{"compound": "B2O3-I (10-10) surface", "method": "r²SCAN+rVV10", "surface energy [J/m²]": 0.88, "expt.": "B2O3 (phase not stated): mean surface energy 0.096 J/m² (solid)"}
{"compound": "Ti3Fe3GaSi2", "space_group": "P-62m", "method": "r²SCAN", "shear modulus [GPa]": 88, "Young's modulus [GPa]": 220}
{"compound": "CrScFeYN4", "space_group": "Cmc21", "method": "r²SCAN", "density [g/cm³]": 5.51, "energy above competing phases [meV/atom]": 120, "cohesive energy [eV/atom]": 5.61}
{"compound": "LiMnCrO4", "space_group": "P3121", "system": "element: Li", "method": "r²SCAN+U", "calculated band gap with all the Li removed [eV]": 0.57}
{"compound": "RuRe2O6", "space_group": "Pbcn", "method": "r²SCAN", "shear modulus [GPa]": 137, "Young's modulus [GPa]": 353}
{"compound": "SiN2O7", "space_group": "P-1", "method": "HSE06+D3", "volume [Å³ per atom]": 14.2}
{"compound": "Te2S", "space_group": "Cm", "method": "r²SCAN+rVV10", "volume [Å³ per atom]": 29.3}
{"compound": "BiGeNbSe6", "space_group": "P-1", "method": "r²SCAN+rVV10", "density [g/cm³]": 5.89, "energy above competing phases [meV/atom]": 18, "cohesive energy [eV/atom]": 3.84, "states at Fermi level [per eV per atom]": 0.06}
{"compound": "VIrO3", "space_group": "P4/nmm", "method": "r²SCAN+U", "remark": "the magnetic order is undecided", "largest atomic moment [μB]": 0.10, "magnetisation [T]": 0.02, "size of the spin polarisation at Fermi level [%]": 11, "lead of parallel spins over the best other order [meV per magnetic atom]": 0.0}
{"compound": "Ga3InSe6", "space_group": "P1", "method": "r²SCAN+rVV10", "density [g/cm³]": 5.16, "energy above competing phases [meV/atom]": 11, "cohesive energy [eV/atom]": 3.48}
{"compound": "Al3InO6", "space_group": "P42/mcm", "method": "r²SCAN", "formation energy [eV per atom]": -2.77}
{"compound": "SiO2", "space_group": "I-42d", "method": "PBE0", "net magnetic moment [μB per atom]": 0.00}
{"compound": "Cu3Sn", "space_group": "Cmcm", "method": "r²SCAN", "volume [Å³ per atom]": 14.0, "expt.": "volume 14.29 Å³/atom (293 K, diffraction)"}
{"compound": "MnSr2O3", "space_group": "Pca21", "method": "r²SCAN", "density [g/cm³]": 4.89, "energy above competing phases [meV/atom]": 69, "cohesive energy [eV/atom]": 5.15}
{"compound": "Al6Pd3Fe2Li", "space_group": "P-3m1", "method": "LDA", "volume [Å³ per atom]": 12.6}
{"compound": "Nb4C3N", "space_group": "P63/mmc", "method": "r²SCAN", "density [g/cm³]": 7.85, "energy above competing phases [meV/atom]": 17, "cohesive energy [eV/atom]": 7.47, "states at Fermi level [per eV per atom]": 0.33}
{"compound": "Hg2SiSF6", "space_group": "I-42d", "system": "no spin", "method": "r²SCAN", "volume [Å³ per atom]": 14.4}
{"compound": "VMnNaO4 (210) surface", "space_group": "Pnma", "method": "r²SCAN+U+rVV10", "surface energy [J/m²]": 0.85}
{"compound": "RuTa2Si (100) surface", "space_group": "P42/n", "method": "r²SCAN", "work function [eV]": 4.54}
{"compound": "Cu2Ge2O5", "space_group": "P2/m", "method": "r²SCAN", "calculated band gap [eV]": 0.09}
{"compound": "Cr2NaOF5", "space_group": "Pmc21", "method": "r²SCAN+U", "formation energy [eV per atom]": -2.84}
{"compound": "HfCdMgLi2O5", "space_group": "C2", "method": "HSE06", "calculated least direct gap [eV]": 4.94, "calculated band gap with spin-orbit coupling [eV]": 4.93}
{"compound": "Mn3NiSi4", "space_group": "P21", "method": "r²SCAN", "density [g/cm³]": 6.04, "cohesive energy [eV/atom]": 4.48, "states at Fermi level [per eV per atom]": 0.347}
{"compound": "Zn7Be7Se10S4", "space_group": "Cc", "method": "HSE06", "calculated band gap [eV]": 3.64}
{"compound": "Cu2ZnMn(AsO4)2", "space_group": "C2/m", "method": "HSEsol", "formation energy [eV per atom]": -1.31}
{"compound": "Be2Cu5Co3", "space_group": "P4/mmm", "method": "r²SCAN", "formation energy [eV per atom]": -0.02}
{"compound": "TcOs3In4O14", "space_group": "R-3m", "method": "r²SCAN", "net magnetic moment [μB per atom]": 0.05}
{"compound": "Ru2SiO6", "space_group": "P-421m", "method": "r²SCAN", "formation energy [eV per atom]": -1.72}
{"compound": "GaWMn2", "space_group": "Fm-3m", "method": "r²SCAN+rVV10", "largest atomic moment [μB]": 3.23, "magnetisation [T]": 1.09, "size of the spin polarisation at Fermi level [%]": 12, "lead of parallel spins over the best other order [meV per magnetic atom]": 93.6}
{"compound": "Na2TeI6", "space_group": "Fddd", "method": "HSE06", "calculated least direct gap [eV]": 2.55, "calculated band gap with spin-orbit coupling [eV]": 2.13}
{"compound": "HgCuO2", "space_group": "C2/m", "system": "start: HSE06", "method": "spin-polarised G₀W₀@HSE06 (with r²SCAN+U's spin-orbit coupling added)", "band gap by G0W0 from HSE06 with spin-orbit coupling [eV]": 2.71, "splitting of the conduction edge between the spins by G0W0 from HSE06 with spin-orbit coupling [eV]": 0.00, "margin from the conduction edge up to the lowest empty d level by G0W0 from HSE06 with spin-orbit coupling [eV]": 0.75}
{"compound": "Sc7Zr3S12", "space_group": "P-3", "method": "r²SCAN+rVV10", "density [g/cm³]": 3.81, "energy above competing phases [meV/atom]": 88, "cohesive energy [eV/atom]": 5.90, "states at Fermi level [per eV per atom]": 0.50}